Calculated properties

Li2BaCaAs2 [P-3m1] by LDA (remark: doubtful) -> static dielectric constant 25.8
NbAs2 [P6422] by r2SCAN -> calculated bandgap 0.00 eV [experimental value: NbAs2 (C2/m): band gap 0 eV (a metal, no gap)]
Ag2SnCdCl6 [R3] by r2SCAN (remark: without LO-TO splitting) -> maximum zone-center phonon frequency (no LO-TO splitting) 244 cm^-1
Hf2TiGeC4 [P3m1] by PBEsol on HSE06 bands with spin–orbit coupling -> electron mobility (directional average, 300 K) 267.8 cm²/(V s), basal-plane electron mobility at 300 K 229.0 cm²/(V s), electron mobility along the c axis at 300 K 345.4 cm²/(V s)
Rb2InGaS4 [P2/m] by PBEsol -> lowest optical phonon frequency at Γ (imaginary shown as negative) 60.81 cm^-1, direction-averaged optical dielectric constant 6.013, long-wavelength index of refraction (isotropic average) 2.452
TiAgZnAl [Pmmm] by r2SCAN (remark: without LO-TO splitting) -> maximum zone-center phonon frequency (no LO-TO splitting) 337 cm^-1
Cs3RbAu2P2 [Pm] by SevenNet-l3i5 (machine-learned potential) -> lowest optical phonon frequency at Γ (imaginary shown as negative) 27.54 cm^-1
Sr2RuAlO6 [Fm-3m], under biaxial strain of +1.5% in the (001) plane, other dimensions fixed by r2SCAN (remark: not the ground state; without LO-TO splitting) -> maximum zone-center phonon frequency (no LO-TO splitting) 787 cm^-1
LiO2Cl [C2/c] by HSE06 -> calculated Eg^dir 4.192 eV
Fr2CsK3Br6 [C2/m] by PBEsol -> longitudinal wave speed cL in a polycrystal 2.365 km s⁻¹, polycrystalline transverse sound velocity 1.280 km s⁻¹, Debye temperature (elastic) 123.0 K
MgPbSe2 [P-3m1] by r2SCAN -> lowest optical phonon frequency at Γ (imaginary shown as negative) 53.42 cm^-1
GaAl3N3Sb [P3m1] by rVV10 -> average DOS within approximately ±0.2 eV of the Fermi level 0.150 states/eV per atom